Crystal; Space group; Case; experiment; Functional; Remark; Result
Nb4V4Ru4Al3Ga; P-43m; on the lattice of Nb4Mn4Ru4Al3Ga; -; DFT-HSE06; -; largest local spin magnetic moment μ_spin 2.431 μB
Hg7CdS5Se3; P3m1; -; -; DFT-PBEsol; -; volume per atom 26.7 Å³ per atom
C6Cl4S6Os2; C2/m; at a pressure of 2 GPa; -; DFT-HSE06; -; calculated direct gap E_g,dir 2.799 eV
AgGdOTe; P4/nmm; -; -; DFT-HSE06; -; volume per atom 20.8 Å³ per atom
Pd5Si; C2/m; -; -; WC; doubtful: it includes the strain energy of another functional's geometry; enthalpy of formation -0.37 eV per atom
Ba2SbTaO6; R-3; at a pressure of 6 GPa; -; DFT-PBEsol; doubtful; hole effective mass (harmonic mean over directions) 0.331 mₑ
ZnAg3; Pm-3m; constrained to the Ag3Hg lattice; -; DFT-PBEsol; without LO-TO splitting; highest-frequency Γ mode without LO–TO splitting 135 cm-1
C15 TaCo2; Fd-3m; -; -; DFT-HSE06; -; "mean density of states in a window of roughly ±0.2 eV centred on E_F 0.717 states/eV per atom; spin polarisation of the electronic states near the Fermi level -24.72 %; largest local spin magnetic moment μ_spin 2.109 μB"
GaAl2Fe3; P-3m1; -; -; DFT-PBEsol; -; "Hill-averaged shear modulus G_H 102.5 GPa; Young's modulus (Voigt–Reuss–Hill average) 261.1 GPa; C11 361.1 GPa; C12 122.2 GPa; C13 91.78 GPa; C33 393.4 GPa"
Cd4MgSeTe4; R3m; -; -; DFT (LDA); -; calculated direct gap E_g,dir 0.415 eV
W2CrTa3C3; P3m1; -; -; WC; -; mean density of states in a window of roughly ±0.2 eV centred on E_F 0.399 states/eV per atom
AgCuMgI4; Aem2; -; -; PET-OMat-S (machine-learned potential); -; enthalpy of formation -0.67 eV per atom
Na2CsOCl; P4/mbm; -; -; MACE-MPA-0 (machine-learned potential); -; enthalpy of formation -1.43 eV per atom
Sb2Te3; P-3m1; -; Sb2Te3 (R-3m): volume 31.97 Å³/atom (302 K, diffraction); HSE06+D3; -; volume per atom 33.0 Å³ per atom
In8Co; P-62m; (0001) biaxial strain, ε = -0.75%; -; MS-B86bl; -; calculated band gap 0.00 eV
Hg3SbI3; Pm; -; -; HSE12; -; calculated band gap 1.21 eV
As2SSe2; C2/m; -; -; rev-vdW-DF2; -; bulk modulus K 31 GPa
Ta3WAl12; Immm; +2% biaxial strain in the (001) plane; -; DFT-r2SCAN; -; "longest Al bond length in the first coordination shell 2.902 angstrom; strain along the (001) plane normal -0.588 %"
PdRb2H6; Fm-3m; (001) biaxial strain, ε = +0.5%; -; PBEsol0; -; "calculated direct gap E_g,dir 5.193 eV; E_strained − E_unstrained 0.070 meV/atom; mean in-plane normal stress in the tension-positive convention 0.139 GPa"
FeTiSi; P6_3/mmc; -; -; DFT-PBEsol; -; enthalpy of formation -0.66 eV per atom
Ru2LaBaO6; P4/mmm; -; -; PET-OMat-S (machine-learned potential); -; volume per atom 13.0 Å³ per atom
Al2Ga3Hf3; Pmmm; -; -; DFT-r2SCAN; -; volume per atom 17.6 Å³ per atom
Cs2La2TeSe3; P3m1; +3% biaxial strain in the (11-20) plane; -; DFT-HSE06; -; calculated band gap 2.25 eV
WSbS5; C2/c; -; -; DFT-PBEsol; -; volume per atom 21.7 Å³ per atom
HfCo2NiO6; R3; +2.4% biaxial strain in (0001), no Poisson relaxation; -; PBEsol+U; doubtful: the cells may be in different spin or electronic states, so their differences needn't come from the stated change; largest local spin magnetic moment μ_spin 2.975 μB
Cu2ZnGeS3Te; P1; at 6 GPa; -; PET-OMat-S+D3(BJ) (machine-learned potential); -; volume per atom 18.7 Å³ per atom
GeSeS; P-4m2; -; -; vdW-DF-cx; doubtful: the cell is unstable against strain in DFT; bulk modulus K 31 GPa
VAu; P4/mmm; +3% uniaxial strain along [001], other dimensions held; -; AM05; -; calculated band gap 0.00 eV
Cu2Ag8Mn; C2/m; -; -; PBEsol+DMFT; -; "largest paramagnetic-state d-shell local moment at long times 3.868 μB; instantaneous d-shell moment (maximum over sites) 3.935 μB"
rock-salt InAs; Fm-3m; at a pressure of 3 GPa; InAs (cubic, F-43m) at ambient pressure: density 5.67 g/cm³ (298 K); DFT-r2SCAN; -; "lattice constant a 5.615 angstrom; ρ_calc 7.120 g/cc; avg. NN distance r_NN 2.807 angstrom; shortest bond length from As to its first coordination sphere 2.807 angstrom; longest As bond length in the first coordination shell 2.807 angstrom; relative volume variation -3.730 %"
YPd; Pnma; -; -; DFT-r2SCAN; -; volume per atom 22.3 Å³ per atom
NbTaRb2O6; Imm2; +2.25% shear, axes [010] and [100]; -; DD-RSH-CAM; -; calculated band gap 4.78 eV